Computed values

- TiTa4C5 (space group I4/m): r²SCAN magnetic moment 0.00 Bohr magnetons per atom
- GeO2 (space group Fddd): HSE06 atomic volume 13.4 Å³/atom [lab value: GeO2 (P42/mnm): volume 9.26 Å³/atom (diffraction)]
- BiInSn6Te8 (space group Fm-3m): r²SCAN+rVV10 ΔEf -0.28 eV atom⁻¹
- cubic perovskite BaVO3, double counting: following, kelvin: 600: r²SCAN+DMFT at 600 K, paramagnetic paramagnetic DMFT band gap 0.0 eV
- Li7Ga9S16 (space group P1): r²SCAN+rVV10 incompressibility 45 GPa
- CaGdLuO4 (space group Imma): r²SCAN calculated Eg 4.18 eV
- Sr6Zn3Ga2Sn2Se16 (space group I213): HSE06 calculated smallest direct band-gap energy Eg,dir 2.69 eV
- Ru2MnSn(110) surface (space group Fm-3m): r²SCAN N adsorption energy (r2SCAN) -1.17 eV, O adsorption energy (r2SCAN) -0.50 eV, r²SCAN adsorption energy difference ΔE_N* − ΔE_O* -0.68 eV
- ZnTiN2(010) surface (space group Cm): r²SCAN+rVV10 γ_surf 1.63 J/m²
- orthorhombic-I ZrO2: r²SCAN incompressibility 209 GPa [lab value: bulk modulus 290 GPa (OI)]
- Ba4CuAgBi2 (space group P4/mmm): r²SCAN+rVV10 density 6.58 g cm⁻³, E_compound − E_competing phases 130 meV per atom, E_coh 3.34 eV atom⁻¹
- KBa2PCl2 (space group P63/mmc): r²SCAN atomic volume 34.8 Å³/atom